Computed values

r2SCAN gives PbAg2O2 (I41/amd, #141) a density of 8.955 g/cm^3, a mean nearest-neighbor separation of 2.165 Å, an a-axis length of 5.622 Å, a unit cell dimension c of 10.68 Å and an average distance from the Pb site to its 2 nearest neighbors of 2.453 Å.

r2SCAN predicts that TiSi2O6 (C2, #5) (-1% [010] uniaxial strain) has an a-axis length of 9.334 Å, a b lattice parameter of 4.863 Å, a unit cell dimension c of 5.632 Å, a density of 2.599 g/cm^3, a mean nearest-neighbor separation of 1.640 Å and a shortest bond length from Ti to its first coordination sphere of 1.807 Å.

r2SCAN gives wurtzite boron nitride an elastic-constant Debye temperature T_D of 1940 K. Experiment gives it a Debye temperature of 1400 K (wurtzite, 300 K).

PBE+U gives melilite-type Na2ZnV2O7 a formation energy per atom of -2.27 eV/atom.

LDA predicts that ordered Ge0.2Si0.8C (P3m1, #156) (remark: doubtful: it includes the strain energy of another functional's geometry) has a formation energy per atom of -0.12 eV/atom.

MACE-MPA-0 (machine-learned potential) predicts that Mo2Co3Pd3 (Pmmm, #47) has a softest optical mode frequency at q = 0 (negative if unstable) of 57.76 cm-1.

PBE predicts that hexagonal gadolinia has a density of 8.329 g/cm^3, a mean nearest-neighbor separation of 2.324 Å, an a-axis length of 3.741 Å, a unit cell dimension c of 5.963 Å and an average distance from the Gd site to its 7 nearest neighbors of 2.425 Å. Experimentally, Gd2O3 (body-centred cubic, Ia-3) has a density of 7.407 g/cm³ (288 K).

SevenNet-0 (machine-learned potential) predicts that Pt2GeSi (P21/m) has a formation energy per atom of -0.60 eV/atom.

PBEsol gives rocksalt tin arsenide (Fm-3m, #225) a density of 6.887 g/cm^3, a mean nearest-neighbor separation of 2.858 Å, an a-axis length of 5.716 Å and an average distance from the Sn site to its 3 nearest neighbors of 2.858 Å. Measurements on it find a = 5.681 Å (NaCl type).

HSE06 predicts that orthorhombic perovskite lanthanum scandate (+3% [001] uniaxial strain) has a computed E_g (direct) of 5.712 eV. Experiment gives unstrained LaScO3 (Pnma) a band gap of 6.0 eV (onset of optical conductivity).

SevenNet-l3i5 (machine-learned potential) predicts that Ga3PAsSb (P3m1, #156) (remark: without LO-TO splitting) has an ω_max(Γ) of 318 cm-1.

LDA predicts that Cd5Hg2S7 (R3m, #160) (remark: doubtful: the gap is so narrow that the bands may be inverted) has an effective mass of electrons of 0.04 m_0.

GLLB-SC predicts that Ca5As3H (P63/mcm, #193) (under biaxial strain of -2% in the (0001) plane) has a harmonic mean of the directional hole effective masses of 0.246 m_0.

PET-OMat-S (machine-learned potential) predicts that AuAgCd2 (Fm-3m) has a softest optical mode frequency at q = 0 (negative if unstable) of 71.86 cm-1.

r2SCAN gives B2 NiMn (under biaxial strain of +2% in the (001) plane) a softest optical mode frequency at q = 0 (negative if unstable) of 250.1 cm-1.

MS2 predicts that HfMo (Pm-3m, #221) has a DOS within ~0.2 eV of E_F of 1.776 states/eV per atom and a ⟨v_F⟩ of 4.337 10⁵ m/s.